TiVO$_{4}$ [No. 7], (010) plane strained biaxially by -3% by GGA-PBEsol -> longest Ti bond length in the first coordination shell 1.965 Å, relative change in the (010) interplanar spacing 3.373 %
Ca$_{2}$SbTaO$_{6}$ [No. 123] by MACE-MPA-0 (machine-learned potential) -> formation energy from the elements -2.44 eV atom⁻¹
Ca$_{3}$PAs [No. 25] by GGA-PBEsol -> mass per unit volume 2.384 g/cm^3, average distance from each atom to its closest neighbor 2.875 Å, lattice parameter a 4.664 Å, b-axis lattice constant 4.909 Å, cell length c 6.880 Å, As-site bond length averaged over the 6 nearest neighbours 2.976 Å
high quartz (SiO$_{2}$), (0001) plane strained biaxially by +1.5% by GGA-PBE (remark: without LO-TO splitting) -> top zone-centre optical mode 1147 1/cm [observed: unstrained SiO2 (rutile (stishovite), P42/mnm): highest zone-centre phonon = 967 cm⁻¹ (Raman scattering)]
KAsO$_{2}$ [No. 166] by GGA-PBE -> volume per atom 14.7 Å³/atom [observed: KAsO2 (Pbcm): volume = 18.03 Å³/atom (diffraction)]
Co2Ti2NiCuAl6 [Pmm2] by LDA -> N(E) within ~0.4 eV of E$_{F}$ 0.688 states/eV per atom
FePt$_{3}$Ni$_{2}$ [No. 47], +1.5% biaxial (001) strain at constant perpendicular cell length by EAM (force field) -> strain energy 8.018 meV per atom, direction-averaged in-plane stress σ$_{ip}$ (positive for tension) 6.564 GPa
Ga4S3Se3 [P2/m] by LDA -> volume per atom 19.9 Å³/atom
LaFeO$_{3}$ [No. 62], (010) plane strained biaxially by +1.5% by PET-OMat-S (machine-learned potential) -> strain energy 4.446 meV per atom, direction-averaged in-plane stress σ$_{ip}$ (positive for tension) 3.708 GPa
rock-salt VO [Fm-3m] by r²SCAN -> N(E$_{F}$) 1.158 states/eV per atom, average electron speed at the Fermi level 4.271 10⁵ m/s
Ga$_{2}$AlBP$_{4}$ [No. 6] by GGA-PBE -> formation energy from the elements -0.31 eV atom⁻¹
Ni$_{6}$GaBi [No. 25] by GGA-PBE -> volume per atom 12.8 Å³/atom